Computed values

compound	space group	system	method	remark	result	lab value
PtNi3Ge4	R3	on the lattice of PtNi3Si4	DFT-PBE	-	calculated bandgap energy 0.0 eV	-
tetragonal Zn₃MgO₄	P-4m2	+1.5% uniaxial strain along [110]	PBE0+D3(BJ)	-	calculated direct gap E_g,dir 3.624 eV	Zn3MgO4 (alloy, P63mc): band gap = 3.83 eV (film, optical absorption)
AlN	Fm-3m	at 1.5 GPa	DFT-PBEsol	-	average electron effective mass 0.39 m_0	-
monoclinic Zn₃MgS₄	Pm	-2.4% uniaxial strain along [010]	DFT-PBEsol	-	strain-induced change in total energy 3.193 meV per atom; uniaxial stress σ (positive in tension) -2.052 GPa	-
monoclinic MgCd₆SeTe₆	Cm	-	MS2	-	calculated bandgap energy 1.1 eV	-
tetragonal RhLaSi₃	I4mm	-	PET-MAD-S 1.6 (machine-learned potential)	without LO-TO splitting	top zone-centre optical mode 339 cm⁻¹	-
orthorhombic ZrSi (zirconium monosilicide)	Cmmm	started as Cmmm	rSCAN	-	cell volume per atom 18 Å3/atom	ZrSi (Cmcm): volume = 17.49 Å³/atom (diffraction)
rhombohedral Ga₂TeSe	R3m	-1.2% biaxial strain in the (0001) plane	rev-vdW-DF2	-	lowest optical phonon frequency at Γ (imaginary shown as negative) 49.78 cm⁻¹	-
cubic Si (elemental silicon)	Ia-3	-2% biaxial strain in the (001) plane	SCC-DFTB (tight binding)	-	strain-induced change in total energy 10.50 meV per atom; average in-plane normal stress (+ tensile, − compressive) -4.674 GPa	-
α-quartz silicon(IV) oxide	-	-	PET-OMat-S (machine-learned potential)	-	lowest optical phonon frequency at Γ (imaginary shown as negative) 118.2 cm⁻¹	-
monoclinic AlGaIn₂P₂As₂	Pm	+2.4% biaxial strain in the (010) plane	DFT-PBE	-	maximum first-shell bond length around arsenic 2.713 angstrom; out-of-plane strain ε_⊥ for the (010) orientation -1.328 %	-
trigonal SnRbCsF₆	P3m1	+2% biaxial strain in the (10-10) plane, other dimensions held	DFT (LDA)	-	calculated bandgap energy 5.1 eV	-